First-principles data

| Crystal | Space group | Theory | Mean atomic volume [Å³ per atom] | lab value |
|---|---|---|---|---|
| rubidium tin fluoride Rb2SnF6 | P-3m1, #164 | SevenNet-l3i5 (machine-learned potential) | 18.2 | - |
| FeAl intermetallic | R-3m, #166 | EAM (force field) | 13.5 | FeAl (Pm-3m): volume = 12.32 Å³/atom (diffraction) |
| ordered Ti0.5Zr0.5N | P4/mmm, #123 | GGA-PBEsol | 10.7 | - |
| GaAl3B2As4P2 | Cm | GGA-PBE | 19.1 | - |